Calculated properties

crystal & space group & system & method & remark & result & expt. \\
\hline
half-Heusler ZrRuTe & - & uniaxial strain ∥ [111]: +2.4%, transverse dimensions constant & PET-OMat-S (machine-learned potential) & without LO-TO splitting & maximum zone-center phonon frequency (no LO-TO splitting) 198 1/cm & - \\
YAgS$_2$ & P2$_1$2$_1$2$_1$ & - & r2SCAN & without LO-TO splitting & maximum zone-center phonon frequency (no LO-TO splitting) 336 1/cm & - \\
Na$_7$SbO$_6$ & R3 & - & r2SCAN & - & static dielectric constant ε$_0$ 8.3 & - \\
ordered Si$_{0.5}$Sn$_{0.5}$ & R-3m & - & LDA & - & DOS near E$_F$ (about ±0.2 eV) 0.170 states/eV per atom & - \\
VCr$_3$Se$_3$S$_3$ & P1 & - & GAM & not the ground state & magnetic moment 1.10 μB per atom & - \\
ε-TaN & P-62m & ε$_{biax}$ = +1.6% in the (0001) plane & PBEsol & - & DOS near E$_F$ (about ±0.2 eV) 0.100 states/eV per atom; strain energy 12.37 meV/atom; average in-plane stress (tensile positive) 10.76 GPa & - \\
h-MgO & - & under 8 GPa pressure & PET-OMat-S (machine-learned potential) & - & volume per atom 10.8 Å³/atom & MgO (Fm-3m) at ambient pressure: volume = 9.34 Å³/atom (296 K, diffraction) \\
Ba2Cu2CoO2Se2 & I4/mmm & - & PET-OMat-S (machine-learned potential) & - & volume per atom 18.9 Å³/atom & - \\